Simulation summary

tetragonal niobium oxyphosphate (NbPO5) (P4/nmm) (started as P4/nmm) was studied in MACE-MPA-0+D3(BJ) (machine-learned potential), where its ΔE (vs. Pnma phase) equals -8.70 meV/atom.
Experiment gives CaMgSi (Pnma) a = 7.441, b = 4.41, c = 8.292 Å (100 K, diffraction, on the paper's own axes). Within GGA-PBE, orthorhombic calcium magnesium silicide (CaMgSi) (Pnma) (+1.6% uniaxial strain along [001]) is found to have an a of 7.451 Å, a b lattice parameter of 4.418 Å, a c-axis lattice parameter of 8.428 Å, a mass density of 2.214 g/cm^3, a nearest-neighbor distance averaged over all atoms of 2.873 Å and a min. Si–1NN distance of 2.753 Å.
Within LAK, trigonal Ge2 La1 Sn2 (P-3m1) is found to have an electronic density of states near the Fermi level (within about 0.2 eV) of 0.513 states/eV per atom.
An atomically thin sheet of Ge1 Sb2 Se4 was studied in HSE06 hybrid DFT (remark: doubtful), where its E_vac − E_VBM equals 4.98 eV.
orthorhombic Al2 In1 La2 Sb1 (Imm2) (-3% biaxial strain in the (001) plane, other dimensions held) was studied in r2SCAN meta-GGA, where its theoretical VBM–CBM gap equals 0.00 eV.
Within DFT-LDA, VSnAs2Cl2 (P2/m) is found to have an electronic density of states near the Fermi level (within about 0.2 eV) of 0.573 states/eV per atom, a spin polarization around the Fermi energy of 30.29 % and a highest spin magnetic moment among all atomic sites of 0.515 μB.
In the lab, Fe1 O3 Sc1 (R3c) shows an ordered moment of 3.71 μB (for Fe, roughly, at 5 K). rhombohedral Fe1 O3 Sc1 (R3m) was studied in revTPSS, where its electronic density of states near the Fermi level (within about 0.2 eV) equals 0.533 states/eV per atom, its spin polarization around the Fermi energy equals -65.83 % and its highest spin magnetic moment among all atomic sites equals 2.285 μB.
Within PBE+U, monoclinic Cu1 Fe11 O17 (Cm) is found to have a magnetization M of 0.52 μB/atom.
tetragonal ordered Cd0.5Zn1.5OTe (P-4m2) was studied in GGA-PBE, where its volume per atom equals 20.6 Å^3/atom.
Within PET-OMat-S (machine-learned potential), tetragonal Al2 Rh1 Ru1 (P4/mmm) is found to have a C44 of 114.7 GPa, a polycrystalline Poisson's ratio ν (Hill average) of 0.261, an isotropic aggregate V_P of 6.567 km/s, a S-wave velocity of the polycrystalline material of 3.735 km/s and a Debye temperature derived from elastic moduli of 519.2 K.
trigonal Ge2 Sb1 Sc1 Te5 (P3m1) (+3% shear strain between [1-100] and [0001]) was studied in rVV10, where its theoretical VBM–CBM gap equals 0.41 eV.
tetragonal N2 Nb1 Ti1 (P4/mmm) was studied in GGA-PBEsol, where its electronic density of states near the Fermi level (within about 0.2 eV) equals 0.430 states/eV per atom and its average band velocity magnitude at E_F equals 8.424 10⁵ m/s.